Computed values

compound  space group  system  experiment  method  remark  result
Bi₄SSeTe₄  C2/m, no. 12  -  -  PET-OMAD-S+D3(BJ) (machine-learned potential)  without LO-TO splitting  highest optical phonon frequency at Γ 187 cm-1
Sr₂TiSnO₆  I4/m, no. 87  (100) slab, d_slab = 8.4 Å  -  HSEsol  -  computed minimum direct band gap 3.929 eV
β-HgS  F4̄3m, no. 216  (110) slab, d_slab = 10.4 Å  -  PET-OMat-S+D3(BJ) (machine-learned potential)  -  specific surface energy 0.37 J/m^2
Ir4Pd  C2/m  (100) surface, 4.0 Å film  -  PBE  -  average nearest-neighbor distance 2.622 angstrom; slab thickness between the outermost nuclei 3.093 angstrom; separation of the closest pair of atoms 2.576 angstrom
InGaBi₂  -  thin film exposing the (001) face, approximately 15 Å thick, with As on the outermost Bi sites  -  PBE  -  near-Fermi-level density of states (DOS, window half-width ≈ 0.2 eV) 0.389 states/eV per atom
Hf₃S₃TeSe₂  -  atomically thin sheet  -  PBEsol  doubtful: it includes the strain energy of another functional's geometry  alloy formation energy referenced to the corresponding HfSTe and HfSSe sheets 3.544 meV atom⁻¹
rhombohedral GeSe  R3m  -  c = 10.01 Å (powder XRD)  PBE  -  cell length a 3.973 angstrom; unit-cell parameter c 10.39 angstrom
Hf₃ZrO₈  I4̄2m, no. 121  substitutional Cu impurity at the Hf site (CuHf) (site 1 of 2), substituted fraction x = 1/6  -  LDA+U  -  total spin moment ms of the cell 1 Bohr magnetons; largest on-site spin moment 0.352 Bohr magnetons
Hf5NbN6  C2/m  (100) surface, 4.7 Å film  -  SevenNet-0 (machine-learned potential)  -  specific surface energy 2.37 J/m^2
WMoGeSi₃  Amm2, no. 38  (010) slab, d_slab = 6.9 Å  -  PBE  -  vacuum work function 4.30 eV
macedonite (PbTiO₃)  -  neutral Pb self-interstitial (Pbᵢ), 30-site supercell  -  PBEsol  -  computed widest band gap in the vicinity of the Fermi level 1.276 eV; computed E_gap (HOMO-LUMO) 0.000 eV
M'-YTaO₄  P2/c, no. 13  (010) slab, d_slab = 16.3 Å  -  MACE-MPA-0 (machine-learned potential)  -  specific surface energy 0.60 J/m^2
Heusler Ni₂MnSb  Fm3̄m, no. 225  substitutional Li impurity at the Ni site (LiNi), Li doping level: 12.5%  -  PBE  -  cell length a 6.091 angstrom; average nearest-neighbor distance at the 8-coordinate dopant site 2.663 angstrom; relative variation of the volume per atom 1.261 %
A7 Sb  -  (101̄1) slab, d_slab = 7.2 Å  -  PBE  -  specific surface energy 0.24 J/m^2
3R-MoS₂  -  atomically thin sheet, 1-layer  MoS2 (P63/mmc): electron affinity 4 eV  r2SCAN+rVV10  -  EA 4.23 eV
SrB₆  Pm3̄m, no. 221  -  band gap 1.15 eV (cubic hexaboride, single crystal, ARPES)  PBE+D3(BJ)  -  computed band gap 0.00 eV